In the lab, Fe3Si (Fm-3m) shows a volume of 11.24 Å³/atom (diffraction). Calculations on Fe3Si (Pm-3n) with PET-OMat-S (machine-learned potential) yield a mean atomic volume of 11.4 Å3/atom. With PET-OMat-S (machine-learned potential), we obtain for RuCoNi (P3m1) (+1% biaxial strain in the (0001) plane) a mean atomic volume of 12.2 Å3/atom. In experiments on MgGeO3 (Pbca), the optical gap is 5.68 eV (polycrystal, 295 K, diffuse reflectance). Calculations on MgGeO3 (C2/m) with PBE0 yield a calculated band-gap energy of 5.22 eV. With MACE-MPA-0 (machine-learned potential), we obtain for CdSnZn2O4 (Imm2) a mean atomic volume of 17.5 Å3/atom. With rev-vdW-DF2, we obtain for β-H2NiO2 (at p = 1 GPa) a lowest zone-center optical phonon frequency (negative if imaginary) of 320.5 cm⁻¹. Calculations on CdTeMoO6 (P-421m) ((001)-plane biaxial strain: +2.4%) with PBE+D3(BJ) (remark: without LO-TO splitting) yield an ω_max(Γ) of 931 cm⁻¹. Calculations on ordered GaSb0.75P0.25 (P-43m) with DFT (PBE) yield an E_form of -0.18 eV/atom. As measured, Ge2N2O (Cmc21) has a volume of 13.68 Å³/atom (diffraction). Calculations on Ge2N2O (Cmc21) with vdW-DF yield a mean atomic volume of 14.5 Å3/atom. With r²SCAN+rVV10, we obtain for Al4C2Sn (R3m) (remark: doubtful: it includes the strain energy of another functional's geometry) an E_form of 0.05 eV/atom. Calculations on SnSiO4 (C2) (+3% uniaxial strain along [001]) with HSE06@PBE yield a calculated direct gap Eg,dir of 4.811 eV. Calculations on K4SbNbO6 (P3) with DFT-LDA yield a calculated direct gap Eg,dir of 2.745 eV. Calculations on Sr2MnCrO6 (P4/mmm) with PET-OMat-S (machine-learned potential) yield a mean atomic volume of 11.6 Å3/atom. Calculations on CuPO2 (P4mm) with DFT (PBEsol) (remark: doubtful) yield an E_form of -0.54 eV/atom. Calculations on TlIn2 (P6/mmm) (lattice fixed to that of TlBi2) with DFT (PBEsol) yield a nearest-neighbor distance averaged over all atoms of 3.282 Å and a mean distance between the indium site and the 11 closest atoms of 3.486 Å. With r2SCAN meta-GGA, we obtain for SnCdSe2 (P4/mmm) (+2.4% uniaxial strain along [001], other dimensions held) a strain energy of 4.717 meV/atom and a longitudinal stress in uniaxial tension (+) or compression (−) of 2.561 GPa. When Tl2ZnI4 (P21) is measured, a = 7.661, b = 7.971 Å (diffraction, on the paper's own axes). With DFT (PBE), we obtain for Tl2ZnI4 (P21) a ρ_calc of 5.397 g/cm3, a nearest-neighbor distance averaged over all atoms of 2.890 Å, a unit cell dimension a of 7.981 Å, a b-axis lattice constant of 8.315 Å, a lattice parameter c of 9.551 Å and a β (conventional cell) of 107.6 deg. With GFN1-xTB (tight binding), we obtain for In2Ga2N3As (Pm) a Debye characteristic temperature from elastic data of 282.4 K. Experiment gives H2O (R-3) a volume of 8.32 Å³/atom (diffraction). Calculations on H2O (P42nm) with MACE-MPA-0+D3(BJ) (machine-learned potential) yield a mean atomic volume of 6.7 Å3/atom. With DFT (PBEsol), we obtain for ordered MgS0.5Se0.5 (P-4m2) (-1% uniaxial strain parallel to [110]) a strain energy of 0.196 meV/atom and a longitudinal stress in uniaxial tension (+) or compression (−) of -0.247 GPa. Calculations on ZnSnO2 (Pmm2) with rev-vdW-DF2 yield a unit cell dimension a of 5.509 Å, a b-axis lattice constant of 5.531 Å, a lattice parameter c of 8.890 Å, a ρ_calc of 5.298 g/cm3 and a nearest-neighbor distance averaged over all atoms of 2.071 Å. With HSE06@PBE, we obtain for Cs4MgAs2Cl12 (R-3m) (+0.5% biaxial strain in the (10-10) plane) a calculated direct gap Eg,dir of 4.169 eV. In the lab, PbSe (Fm-3m) at ambient pressure shows a volume of 28.45 Å³/atom (120 K, diffraction). With DFT (PBE), we obtain for rock-salt PbSe (Fm-3m) (at 2 GPa) a mean atomic volume of 28.9 Å3/atom. Calculations on Ga6AlSb7 (R3m) (+2.4% uniaxial strain parallel to [0001]) with PET-OMat-S (machine-learned potential) yield a strain energy of 4.481 meV/atom and a longitudinal stress in uniaxial tension (+) or compression (−) of 1.955 GPa. With DFT-LDA, we obtain for a sheet of IrO2 a workfunction of 6.56 eV. With DFT (PBE), we obtain for La2AlLuO6 (Pm) (+0.8% biaxial strain in the (001) plane) a mean atomic volume of 16.8 Å3/atom. Calculations on SnSi6C7 (R3m) with DFT (PBEsol) yield a hole effective mass (harmonic mean over directions) of 0.608 mₑ. With vdW-DF, we obtain for Co3GeSi2 (Cmmm) (-2% biaxial strain in the (010) plane) a DOS near EF (about ±0.2 eV) of 0.813 states/eV per atom, a spin polarization near the Fermi level of -29.18 % and a largest local spin magnetic moment μ_spin of 0.364 μ_B. With r2SCAN meta-GGA, we obtain for NbRuB (P-62m) a DOS near EF (about ±0.2 eV) of 0.614 states/eV per atom. Calculations on Pt3TeSe5 (P3m1) with optB88-vdW (remark: doubtful: it includes the strain energy of another functional's geometry) yield an E_form of -0.32 eV/atom. Calculations on a 2D sheet of ordered W0.5Mo0.5S2 (biaxial in-plane strain ε = -1.5%) with r2SCAN meta-GGA yield a calculated band-gap energy of 1.95 eV. Calculations on Ga2Al2P3As (Amm2) (+1.2% uniaxial strain along [010]) with DFT (PBE) yield a longest Al–neighbour distance in the first coordination sphere of 2.440 Å and a mean strain normal to the load axis of -0.281 %. With GW (G0W0 from PBE), we obtain for 3R-MoS2 (+2.4% strain along [11-20], no Poisson relaxation) a calculated band-gap energy of 1.13 eV.